[DFT-HSE06] LiTl2SnBr5 (Cmc21): theoretical band gap = 2.85 eV
[DFT-r2SCAN] Zr3PdZn2 (P4mm): theoretical band gap = 0.00 eV
[DFT-HSE06] FrNiFeF6 (Imma): theoretical band gap = 3.40 eV
[DFT-HSE06] cubic perovskite NaTaO3: theoretical band gap = 3.76 eV [expt.: NaTaO3 (perovskite, Pnma): band gap 4.0 eV (powder, diffuse reflectance)]
[DFT-HSE06] Cs2HgO2 (I4/mmm): theoretical band gap = 3.44 eV
[DFT-HSE06] RbKIrF6 (P312): theoretical band gap = 2.26 eV
[r2SCAN+rVV10] C11H15N5O2 (P-1): theoretical band gap = 3.58 eV
[DFT-r2SCAN] MnCoAs2 (Pmc21): theoretical band gap = 0.00 eV
[DFT-HSE06] TlCoSbCl6 (P312): theoretical band gap = 3.21 eV
[DFT-HSE06] BaSr3Cl8 (I4/mmm): theoretical band gap = 6.61 eV
[DFT-r2SCAN] Mn5Rh6Si (Immm): theoretical band gap = 0.00 eV
[DFT-HSE06] FeNiSi (P63/mmc): theoretical band gap = 0.00 eV